Crystal & Space group & System & lab value & Method & Remark & Result \\
\hline
WSb14O24 & P1 & - & - & DFT-HSE06 & - & net spin moment 0.00 μB/atom \\
Sc3IrB7 & Cmcm & - & - & DFT-r2SCAN & - & net spin moment 0.00 μB/atom \\
LiMn2O(PO4)2 & Pnma & - & - & r2SCAN+U & without scattering by spins & r2SCAN+U BTE mean phonon thermal conductivity at 300 K neglecting phonon-isotope scattering 2.70 W m⁻¹ K⁻¹ \\
Bi3InTe6 & R3m & - & - & r2SCAN+rVV10 & - & net spin moment 0.00 μB/atom \\
SrBi2Te4 & R-3m & - & - & strained cells' stresses (r2SCAN+rVV10) & - & longitudinal modulus used as AMSET input 55 GPa \\
InSb3Te6 & P21/m & - & - & strained cells' levels (r2SCAN, without spin-orbit coupling) & - & deformation potential Ξ of the conduction band 2.7 eV \\
AgHgSI & P212121 & - & - & DFT-HSE06 & - & DIBL of the nFET 69 mV/V; electron mobility along the channel 53.7 cm²/(V s); POP scattering rate for electrons in the channel 144.2 per ps; SS (nFET) 72 mV per decade \\
CuGaO3 & R-3 & - & - & r2SCAN+U & - & D_calc 6.28 g/cm^3 \\
Y4P3Se & I4/mmm & - & - & r2SCAN with the coupling to phonons & - & Sommerfeld coefficient γ (r2SCAN, SOC-corrected where applicable) 4.51 mJ/(mol K²) \\
LaCuSb2 & P4/nmm & - & band gap = 0 eV (a metal, no gap) & DFT-r2SCAN & - & computed VBM–CBM gap 0.00 eV \\
Sr5Al6O14 & Cmc21 & - & - & DFT-r2SCAN & - & ΔE_f -3.27 eV per atom \\
Mn3Fe & Pmmm & - & - & G0W0 from PBEsol & - & PBEsol+G0W0 quasiparticle lifetime of electrons 2 eV above the Fermi level 2.5 fs; electron IMFP at 2 eV from PBEsol-based G0W0 0.6 nm; electron IMFP at 5 eV from PBEsol-based G0W0 0.9 nm; G0W0/PBEsol hot-hole lifetime at 2 eV 2.7 fs; PBEsol+G₀W₀ inelastic mean free path (IMFP) of 2 eV holes 0.5 nm; λ_maj/λ_min for 2 eV electrons (G0W0/PBEsol) 3.2 \\
Sr6Y3Cu8FeO22 & Pmm2 & - & - & r2SCAN+U & - & bulk elastic modulus 136 GPa \\
BaCu2GeSe4 & P3121 & - & - & DFT-r2SCAN & - & net spin moment 0.00 μB/atom \\
indium antimonate & P2/c & - & - & DFT-r2SCAN & - & bulk elastic modulus 179 GPa \\
(001) Ta2Nb2C3 surface & C2/m & - & - & DFT-r2SCAN & - & electron work function 3.43 eV \\
Mg3In2Se6 & P-3m1 & - & - & DFT-r2SCAN & - & D_calc 4.66 g/cm^3; formation energy with respect to competing phases 18 meV/atom; cohesive energy of the solid 3.39 eV per atom \\
strontium metatantalate & Pbcn & - & - & DFT-HSE06 & - & phonon thermal conductivity in the direction of highest conductivity at 300 K from HSE06 Boltzmann transport calculations 5.15 W m⁻¹ K⁻¹ \\
PrIrIn2 & Cmcm & - & - & DFT-r2SCAN & - & average volume per atom 23.0 Å3/atom \\
InCrCl6 & C2 & - & - & DFT-r2SCAN & - & largest d_33 over all crystal orientations 2.4 pC/N; maximum longitudinal piezoelectric constant e_33 0.08 C/m2; largest transverse piezoelectric stress coefficient e31,f of a film clamped in plane 0.11 C/m2; hydrostatic piezoelectric charge coefficient 1.2 pC/N; algebraically smallest principal piezoelectric strain constant under a polar-axis field -2.19 pC/N; maximum shear piezoelectric coefficient 5.5 pC/N \\
SiSeS & P21/c & temperature: 300 & - & HSE06+D3 & - & lattice thermal conductivity along the c axis at 300 K (BTE, HSE06) 7.44 W m⁻¹ K⁻¹ \\
scheelite-type samarium(III) arsenate & - & - & - & DFT-r2SCAN & - & average volume per atom 12.3 Å3/atom \\
Er3RhZn2 & P-3m1 & - & - & linear response in r2SCAN & - & total EPC strength 0.43 \\
Ca2PtN2 & I4/mmm & - & - & DFT-r2SCAN & - & ΔE_f -0.87 eV per atom \\